Computed values

* LiSr2AuO4 (space group P4/mmm), +2% biaxial strain in the (001) plane: HSEsol calculated min. direct gap 2.878 eV
* ordered BiScSe2Te0.25S0.75 (space group Pm, #6): HSE06+D3(BJ) calculated min. direct gap 1.398 eV
* HfAg2Rb2Se4 (space group C222, #21): HSE06 hybrid DFT calculated min. direct gap 3.059 eV, median photon energy hν for optical transitions 6.495 eV
* YBiO4 (space group I41/amd), on the lattice of YVO4: HSE06 hybrid DFT calculated min. direct gap 2.699 eV
* Xe (space group P6_3/mmc, #194), -1.2% biaxial strain in the (0001) plane: HSE06+D3 calculated min. direct gap 7.372 eV, energy relative to the unstrained structure 0.332 meV atom⁻¹, mean biaxial stress (tension positive) -0.049 GPa [experimental value: unstrained Xe (Fm-3m): band gap 9.28 eV (experimental value quoted from Haensel et al.)]
* Cl (space group I-43m, #217): HSE06+D3 (remark: doubtful: two programs disagree under rev-vdW-DF2) calculated min. direct gap 3.776 eV
* C10H12O8 (space group P-1, #2): DSH calculated min. direct gap 7.195 eV
* Cu2GaAlS4 (space group I-4): HSE06 hybrid DFT calculated min. direct gap 2.645 eV, direction-averaged hole mass mh (harmonic mean) 0.614 m₀
* ordered In0.6Al0.2Ga0.2P0.4As0.6 (space group Pm, #6), -1.6% uniaxial strain along [001]: GGA-PBEsol calculated min. direct gap 0.307 eV
* C5H5ClIN (space group P2_1/m, #11), -2.25% uniaxial strain along [001]: GW (G₀W₀@r2SCAN) calculated min. direct gap 4.696 eV
* AlB4N5 (space group I-4m2, #119): GGA-PBEsol calculated min. direct gap 3.548 eV
* Ag2GeS3 (space group Cmc21): SCAN0 calculated min. direct gap 2.702 eV [experimental value: smallest direct gap 2.13 eV (powder, UV-vis diffuse reflectance)]